Within PBEsol, ordered Ga$_{0.4}$Al$_{0.6}$P$_{0.6}$As$_{0.4}$ in Imm2 (pressure: 2 GPa) is found to have a volume of 20.8 Å³ per atom.
ordered AlAs$_{0.4}$P$_{0.6}$ in R3m ((0001) plane strained biaxially by +1.5%) was studied in PBEsol, where its volume equals 21.9 Å³ per atom.
ZrS$_3$ (zirconium trisulfide) in P2$_1$/m (uniaxial strain ∥ [010]: -1.5%) was studied in HSE06+D3(BJ), where its volume equals 19.6 Å³ per atom.
hexagonal gallium telluride (uniaxial strain ∥ [1$\bar{1}$00]: +1.2%) was studied in r2SCAN+D3(BJ), where its volume equals 30.7 Å³ per atom. In experiments on unstrained GaTe (C2/m), the volume is 29.94 Å³/atom (diffraction).
MgCO$_3$ (magnesium carbonate) in P321 (uniaxial strain ∥ [0001]: -2%) was studied in r²SCAN, where its volume equals 9.2 Å³ per atom. Experimentally, unstrained MgCO3 (R-3c) has a volume of 9.32 Å³/atom (diffraction).
ZrNiAgAl in P$\bar{3}$m1 was studied in BEEF-vdW, where its volume equals 17.0 Å³ per atom.
PdAuAgGa in I-4m2 was studied in PBEsol, where its volume equals 15.6 Å³ per atom.
ordered In$_{0.4}$Al$_{0.6}$P$_{0.4}$As$_{0.6}$ in R3m was studied in PBEsol, where its volume equals 23.9 Å³ per atom.
Mg2Cd2SeS3 in P1 was studied in SCAN+rVV10, where its volume equals 23.7 Å³ per atom.
TiWP$_2$ in P$\bar{3}$m1 was studied in r²SCAN, where its volume equals 14.7 Å³ per atom.
Within r2SCAN+rVV10, Pt3SSe5 in P3m1 is found to have a volume of 20.9 Å³ per atom.
Within LDA, Cr3Si-type Mo$_3$Pt is found to have a volume of 15.0 Å³ per atom. Experiment gives it a volume of 15.50 Å³/atom (diffraction).
Within OFR2, LuZr3N4 in Pm-3m is found to have a volume of 12.1 Å³ per atom.
Within PET-OMAD-S (machine-learned potential), Ir$_3$S$_8$ in R$\bar{3}$ is found to have a volume of 16.1 Å³ per atom.
TaNb$_2$W$_2$V in Cmmm was studied in HSE06, where its volume equals 16.3 Å³ per atom.
NiAs-type scandium monotelluride was studied in HISS, where its volume equals 25.4 Å³ per atom.
SnS$_2$ (tin disulfide) in P4$_2$/nmc was studied in LDA, where its volume equals 23.9 Å³ per atom.
Within r2SCAN+D3(BJ)-ATM, MgAg2SnS4 in P-42m is found to have a volume of 23.5 Å³ per atom.
Within r2SCAN+D4, Na$_4$AuIBrCl in P2/m is found to have a volume of 26.7 Å³ per atom.
Within r2SCAN+SOC, Y$_3$Ag in P4/mmm is found to have a volume of 28.8 Å³ per atom.
ordered Mo$_{0.25}$W$_{0.75}$Te$_2$ in P$\bar{6}$m2 was studied in rVV10, where its volume equals 28.9 Å³ per atom.
PdNi2Al in P4/mmm (at 7.5 GPa) was studied in PBEsol, where its volume equals 11.7 Å³ per atom.
Within r²SCAN, Ag$_3$CuCl$_4$ in I$\bar{4}$2m ((100) plane strained biaxially by +2.4%) is found to have a volume of 24.6 Å³ per atom.
Pt$_5$Sn in P$\bar{1}$ was studied in PBEsol, where its volume equals 15.7 Å³ per atom.